Calculated properties

With PBE, we obtain for cubic spinel zinc indate (uniaxial [111] strain of +1%) a lattice constant a of 9.068 Å, a density of 6.397 g/cm³, a mean distance to the nearest neighbour of 2.103 Å, a shortest distance from O to its first shell of neighbours of 2.058 Å, a longest distance from O to its first shell of neighbours of 2.212 Å and a mean transverse strain of -0.277 %.

Experimentally, Pt2Al3 (P-3m1) has a = 4.208, c = 5.172 Å (Ni2Al3 type). Experimentally, Pt2Al3 (phase not stated) has a density of 9.862 g/cm³ (phase stable below 1794 K, X-ray). With r2SCAN, we obtain for Pt2Al3 (P-3m1) a lattice constant a of 4.210 Å, a lattice constant c of 5.186 Å, a density of 9.827 g/cm³, a mean distance to the nearest neighbour of 2.511 Å, a shortest distance from Al to its first shell of neighbours of 2.493 Å and a longest distance from Al to its first shell of neighbours of 3.043 Å.

Experimentally, unstrained EuAgBi (P63/mmc) has a = 4.877, c = 8.139 Å (diffraction). Calculations on EuAgBi (P63/mmc, #194) (under biaxial strain of +1% in the (0001) plane) with PBEsol yield a lattice constant a of 4.910 Å, a lattice constant c of 7.659 Å, a density of 9.736 g/cm³, a mean distance to the nearest neighbour of 3.030 Å, a shortest distance from Bi to its first shell of neighbours of 2.835 Å and a longest distance from Bi to its first shell of neighbours of 2.835 Å.

With PBE+D3(BJ), we obtain for HfMoS4 (Pm, #6) (under biaxial strain of +1% in the (001) plane) a lattice constant a of 5.891 Å, a lattice constant b of 3.334 Å, a lattice constant c of 6.132 Å, a density of 5.847 g/cm³, a mean distance to the nearest neighbour of 2.451 Å and a shortest distance from Hf to its first shell of neighbours of 2.514 Å.

Calculations on Hf2S2SeTe (Pm, #6) with PBE+D3(BJ) yield a lattice constant a of 6.240 Å, a lattice constant b of 3.573 Å, a lattice constant c of 12.97 Å, a density of 7.212 g/cm³, a mean distance to the nearest neighbour of 2.593 Å and a β of the conventional cell of 91.40 °.

With PBE+D3(BJ), we obtain for WMoSe2Te2 (P21/m) (-1.6% biaxial strain in the (001) plane) a lattice constant a of 5.995 Å, a lattice constant b of 3.309 Å, a lattice constant c of 13.73 Å, a density of 8.509 g/cm³, a mean distance to the nearest neighbour of 2.614 Å and a shortest distance from Se to its first shell of neighbours of 2.509 Å.

Calculations on Mo4Cr4CN7 (P3m1, #156) (under biaxial strain of +2.4% in the (0001) plane) with PBE (remark: doubtful) yield a lattice constant a of 2.851 Å, a lattice constant c of 21.53 Å, a density of 7.691 g/cm³, a mean distance to the nearest neighbour of 2.102 Å, a shortest distance from Cr to its first shell of neighbours of 2.061 Å and a longest distance from Cr to its first shell of neighbours of 2.084 Å.

With PBE+D3(BJ), we obtain for Bi3SbSeTe5 (Pm, #6) (uniaxial [100] strain of -2.4%) a lattice constant a of 7.294 Å, a lattice constant b of 4.341 Å, a lattice constant c of 10.35 Å, a density of 7.612 g/cm³, a mean distance to the nearest neighbour of 3.002 Å and a shortest distance from Te to its first shell of neighbours of 2.970 Å.

Calculations on Cu4PbP10 (R3m, #160) with PBEsol yield a lattice constant a of 7.288 Å, a lattice constant c of 17.79 Å, a density of 4.695 g/cm³ and a mean distance to the nearest neighbour of 2.238 Å.

With PBE, we obtain for SrPbTi2O6 (Fm-3m, #225) (uniaxial [111] strain of -1.5%) a lattice constant a of 7.892 Å, a density of 6.577 g/cm³, a mean distance to the nearest neighbour of 2.133 Å, a shortest distance from O to its first shell of neighbours of 1.973 Å, a longest distance from O to its first shell of neighbours of 1.973 Å and a mean transverse strain of 0.381 %.

As measured, unstrained Mn3Ga (tetragonal, I4/mmm) has a density of 7184 kg/m³ (300 K, from X-ray cell). Calculations on Mn3Ga (P21/m) (+0.5% biaxial strain in the (010) plane) with PBE yield a lattice constant a of 5.059 Å, a lattice constant b of 4.210 Å, a lattice constant c of 5.342 Å, a density of 7.769 g/cm³, a mean distance to the nearest neighbour of 2.485 Å and a shortest distance from Ga to its first shell of neighbours of 2.529 Å.

With PBEsol, we obtain for Pt3PdGeSi3 (Pm, #6) (under biaxial strain of +4.5% in the (100) plane) a lattice constant a of 5.389 Å, a lattice constant b of 3.771 Å, a lattice constant c of 6.256 Å, a density of 11.08 g/cm³, a mean distance to the nearest neighbour of 2.442 Å and a shortest distance from Pd to its first shell of neighbours of 2.431 Å.

Calculations on Ag3Cl2Br (I4/mmm) with PBEsol yield a lattice constant a of 3.923 Å, a lattice constant c of 16.48 Å, a density of 6.212 g/cm³ and a mean distance to the nearest neighbour of 2.699 Å.

Calculations on PbZnSiS4 (R3m) (at 6 GPa) with PBE+D3(BJ) yield a lattice constant a of 3.435 Å, a lattice constant c of 39.93 Å, a density of 5.237 g/cm³, a mean distance to the nearest neighbour of 2.378 Å, a shortest distance from Pb to its first shell of neighbours of 2.602 Å and a longest distance from Pb to its first shell of neighbours of 2.602 Å.

Calculations on In7AlP3Sb5 (P3m1, #156) (under biaxial strain of +1.6% in the (0001) plane) with PBEsol yield a lattice constant a of 4.451 Å, a lattice constant c of 28.66 Å, a density of 5.175 g/cm³, a mean distance to the nearest neighbour of 2.654 Å, a shortest distance from Sb to its first shell of neighbours of 2.767 Å and a longest distance from Sb to its first shell of neighbours of 2.831 Å.

Calculations on HgNiAs (P4/nmm, #129) (pressure: 1.5 GPa) with PBE yield a lattice constant a of 3.819 Å, a lattice constant c of 7.226 Å, a density of 10.53 g/cm³, a mean distance to the nearest neighbour of 2.439 Å and a mean distance from the Ni site to its first shell of neighbours of 2.308 Å.

Calculations on CsTlPb2F6 (R3, #146) (under biaxial strain of +1% in the (0001) plane) with PBE yield a lattice constant a of 6.967 Å, a lattice constant c of 16.18 Å, a density of 6.339 g/cm³, a mean distance to the nearest neighbour of 2.499 Å, a shortest distance from Cs to its first shell of neighbours of 3.068 Å and a longest distance from Cs to its first shell of neighbours of 3.176 Å.

Calculations on ZrTaSi4 (F222, #22) with PBEsol yield a lattice constant a of 4.925 Å, a lattice constant b of 8.433 Å, a lattice constant c of 8.771 Å, a density of 7.011 g/cm³, a mean distance to the nearest neighbour of 2.590 Å and a shortest distance from Zr to its first shell of neighbours of 2.636 Å.

As measured, unstrained CoFe (wairauite, Pm-3m) has a density of 8.23 g/cm³ (calculated from X-ray cell). With PBE, we obtain for CoFe (C2/m, #12) (uniaxial [010] strain of +4.5%) a lattice constant a of 4.881 Å, a lattice constant b of 8.361 Å, a lattice constant c of 4.877 Å, a density of 8.193 g/cm³, a mean distance to the nearest neighbour of 2.433 Å and a shortest distance from Co to its first shell of neighbours of 2.423 Å.

With PBEsol, we obtain for PbSn2C3 (P3m1) (-1% uniaxial strain along [0001]) a lattice constant a of 3.612 Å, a lattice constant c of 8.755 Å, a density of 8.069 g/cm³, a mean distance to the nearest neighbour of 2.179 Å, a shortest distance from Pb to its first shell of neighbours of 2.232 Å and a longest distance from Pb to its first shell of neighbours of 2.270 Å.

Calculations on Cu2FeSn (Amm2, #38) (pressure: 2 GPa) with PBE yield a lattice constant a of 4.379 Å, a lattice constant b of 5.389 Å, a lattice constant c of 9.580 Å, a density of 8.863 g/cm³, a mean distance to the nearest neighbour of 2.603 Å and a shortest distance from Cu to its first shell of neighbours of 2.516 Å.

With PBE+D3(BJ), we obtain for WMoSSe3 (P3m1, #156) a lattice constant a of 3.243 Å, a lattice constant c of 12.59 Å, a density of 7.943 g/cm³ and a mean distance to the nearest neighbour of 2.488 Å.

With PBE+D3(BJ), we obtain for MoReS2Te2 (P3m1, #156) (under biaxial strain of +1.5% in the (0001) plane) a lattice constant a of 3.331 Å, a lattice constant c of 25.68 Å, a density of 8.094 g/cm³, a mean distance to the nearest neighbour of 2.536 Å, a shortest distance from Mo to its first shell of neighbours of 2.442 Å and a longest distance from Mo to its first shell of neighbours of 2.695 Å.

Experimentally, unstrained HfSiO4 (hafnon, zircon type, I41/amd) has a density of 7 g/cm³. With PBE, we obtain for hafnium silicate (Cmmm, #65) (under biaxial strain of -1.2% in the (100) plane) a lattice constant a of 6.413 Å, a lattice constant b of 6.484 Å, a lattice constant c of 2.936 Å, a density of 7.361 g/cm³, a mean distance to the nearest neighbour of 1.857 Å and a shortest distance from Si to its first shell of neighbours of 1.788 Å.